Simulation summary

Q: What does DFT (PBE) give for the neutral Ta_i defect in tantala (Ta2O5) (space group #55) (supercell of 28 atoms)?
A: The total spin magnetic moment of the cell is 0.984 Bohr magnetons and the highest spin magnetic moment among all atomic sites is 0.271 Bohr magnetons.

Q: What does DFT (PBEsol) give for a zinc dopant on a boron site in calcite-type AlBO3 (1 in 8)?
A: The a-axis length is 4.541 Å, the lattice constant c is 13.73 Å, the average distance from the dopant site to its 3 nearest neighbors is 1.781 Å and the relative change in volume per atom is 2.898 %.

Q: What does DFT (PBEsol) give for BaAl4 (space group #139)?
A: The density of states within about 0.2 eV of the Fermi energy is 0.268 states/eV per atom.

Task: estimate the DFT (r2SCAN) result for a (100) film of ZrO2 (about 7 Å thick, with Se for the outermost O).
Answer: ionisation energy 5.74 eV

Task: estimate the DFT (PBEsol) result for Sc2InN3 (space group Immm).
Answer: bulk modulus B 200 GPa

Task: estimate the DFT (PBE) result for a (11-20) slab of copper indium telluride (CuInTe2) (space group #156) (8.8 Å slab).
Answer: mean nearest-neighbour distance 2.623 Å, extent of the slab's atomic coordinates along the surface normal 7.053 Å and min. internuclear distance 2.529 Å

In experiments on FeNi3 (Pm-3m), the volume is 11.14 Å³/atom (diffraction).
Task: estimate the EAM (force field) result for L12 FeNi3 (space group Pm-3m).
Answer: volume 10.4 A^3/atom

Task: estimate the DFT (PBE) result for AgTe2Se(100) (space group #139) (8.8 Å slab).
Answer: surface formation energy 0.21 J/m^2

Task: estimate the DFT-LDA result for the (110) surface of ScInN2 (space group P4/mmm) (11.4 Å film).
Answer: ionisation energy 4.05 eV

Q: What does DFT (PBE) give for ordered TaAs0.75P0.25 (space group #5)?
A: The volume is 17.2 A^3/atom.

Experimentally, bulk SrPtGe3 (BaNiSn3 type, I4mm) has a band gap of 0 eV (a metal, no gap).
Task: estimate the DFT (PBEsol) result for SrPtGe3(100) (space group #107) (6.7 Å slab).
Answer: calculated energy band gap 0.00 eV

Task: estimate the revTPSS result for the neutral V_Nb defect in zeta-niobium(V) oxide (supercell of 28 atoms).
Answer: total spin magnetic moment of the cell 5 Bohr magnetons and highest spin magnetic moment among all atomic sites 1.243 Bohr magnetons

Q: What does DFT (PBEsol) give for a sheet of Sc4Se2TeS3?
A: The ΔEf is -1.68 eV per atom.

Task: estimate the DFT-LDA result for ScSbSe2Te (space group R3m) (remark: doubtful: it includes the strain energy of another functional's geometry).
Answer: ΔEf -0.85 eV per atom

Task: estimate the revPBE result for Co substituting for Li in CsLiMoO4 (space group F-43m) (1 in 4).
Answer: total spin magnetic moment of the cell 2 Bohr magnetons and highest spin magnetic moment among all atomic sites 2.038 Bohr magnetons

Task: estimate the rev-vdW-DF2 result for a sheet of Hf3SSe3Te2 (space group #8) (number of layers: 1).
Answer: ΔEf -1.14 eV per atom

Q: What does PBE+D3(BJ) give for the P_S defect (next to 3 Hf) in ordered Hf0.75Zr0.25SSe (space group #156) (sublattice concentration 1/12)?
A: The calculated widest gap in the density of states around EF is 0.391 eV and the calculated E_gap (HOMO-LUMO) is 0.000 eV.

Q: What does DFT (PBEsol) give for C49 titanium disilicide(001) (5.4 Å slab) (remark: doubtful)?
A: The density of states within about 0.2 eV of the Fermi energy is 0.449 states/eV per atom.

Q: What does r²SCAN+D3(BJ) give for a sheet of Bi2Te3-type diindium tritelluride (2 layers thick) (remark: doubtful)?
A: The density of states within about 0.2 eV of the Fermi energy is 0.275 states/eV per atom.

Q: What does PET-OMAD-S (machine-learned potential) give for Au2InGa2(0001) (space group #194) (13.2 Å slab)?
A: The surface formation energy is 0.75 J/m^2.

Task: estimate the DFT (PBE) result for the (110) surface of CoCu2 (space group Fm-3m) (5.9 Å film).
Answer: calculated energy band gap 0.00 eV

Task: estimate the DFT (PBE) result for L12 LaPd3(111) (12.2 Å slab).
Answer: workfunction 3.63 eV

Q: What does WC give for w-boron nitride(10-10) (space group #186) (13.2 Å slab) (remark: doubtful: it includes the strain energy of another functional's geometry)?
A: The surface formation energy is 2.24 J/m^2.

Task: estimate the DFT (PBEsol) result for the neutral V_N defect (site 8 of 8) in ordered Si0.5Ge2.5N4 (space group #6) (supercell of 28 atoms).
Answer: average nearest-neighbor outward relaxation at the defect site -0.080 Å and maximum displacement of a host atom from its unrelaxed position 0.081 Å